Calculated properties

## Y₆Zn₂₃(111) surface [Fm-3m], outermost layer Zn, subsurface 3 Zn
DFT-r2SCAN results
work function: 3.8 eV

## YMg₂Ni₉(10-11) surface [R-3m], outermost layer Y, subsurface Ni
DFT-r2SCAN results
work function: 3.1 eV

## Sc8Se [P-62m], (11-20) surface, ending in half a plane of Sc over Sc2Se
DFT-r2SCAN results
work function: 3.2 eV

## MnIr₂(001) surface [Cm], outermost layer Ir, subsurface Ir and Ir
DFT-r2SCAN results
work function: 5.6 eV

## LaPt(110) surface [Cmcm], outermost layer Pt, subsurface La
DFT-r2SCAN results
work function: 3.6 eV

## ScCo₂RuC(100) surface [P4/mmm], outermost layer CoRuC, subsurface ScCo
DFT-r2SCAN results
work function: 4.9 eV

## C14 TaCo₂(10-11) surface, outermost layer half a layer of Co, subsurface 2 Co
DFT-r2SCAN results
work function: 4.2 eV

## YPtGa(101) surface [Pnma], outermost layer YPt, subsurface Y
DFT-r2SCAN results
work function: 3.2 eV

## SnGe(10-10) surface [P6₃mc], outermost layer SnGe, subsurface SnGe
DFT-r2SCAN results
work function: 4.3 eV

## tantalum dihydride (TaH₂) [Fm-3m], (100) surface plane, outermost layer Ta, subsurface 2 H
DFT-r2SCAN results
work function: 4.6 eV

## YPd₂GeSi(103) surface [I4mm], outermost layer Pd, subsurface Si
DFT-r2SCAN results
work function: 4.2 eV

## LuCu₂(011) surface [Imma], outermost layer LuCu, subsurface Cu
DFT-r2SCAN results
work function: 3.3 eV

## ZrRu₆P₄(20-21) surface [P-6m2], outermost layer P, subsurface 2 P
DFT-r2SCAN results
work function: 4.6 eV

## CaFe2As2 [I4/mmm], (001) surface, ending in half a plane of Ca over As
DFT-r2SCAN results
work function: 1.8 eV
experimental value: work function 2.7 eV (122-type iron arsenide, (001) face, photoemission spectroscopy)

## CaMg₄Au(100) surface [Pmma], outermost layer Mg, subsurface Mg and CaMgAu
DFT-r2SCAN results
work function: 3.3 eV

## RuRh4Al5 [P4/mmm], (110) surface, ending in RuRh4Al5 over RuRh4Al5
DFT-r2SCAN results
work function: 4.8 eV

## MgV₆O₁₅(201) surface [Cm], outermost layer half a layer of O, subsurface V
DFT-r2SCAN results
work function: 6.3 eV

## La₂Ir₃Sb₄(100) surface [Pnma], outermost layer half a layer of La, subsurface Sb
DFT-r2SCAN results
work function: 3.1 eV

## YV₂Al₂₀(100) surface [Fd-3m], outermost layer 4 Al, subsurface Al
DFT-r2SCAN results
work function: 4.3 eV

## Sc₃Cu₄Si₄(001) surface [Immm], outermost layer half a layer of Sc, subsurface ScSi₂
DFT-r2SCAN results
work function: 2.9 eV

## WBe₁₂(110) surface [I4/mmm], outermost layer 2 Be, subsurface 2 Be and WBe₂
DFT-r2SCAN results
work function: 4.5 eV

## Ti₃CO₃(001) surface [P2₁/m], outermost layer TiO₂, subsurface Ti₂C
DFT-r2SCAN results
work function: 3.6 eV

## La₇Pd₃(0001) surface [P6₃mc], outermost layer 3 La, subsurface 3 La and 3 Pd
DFT-r2SCAN results
work function: 2.5 eV

## Fe₂CuGe₂(100) surface [Pmma], outermost layer half a layer of FeCu, subsurface FeGe₂
DFT-r2SCAN results
work function: 4.1 eV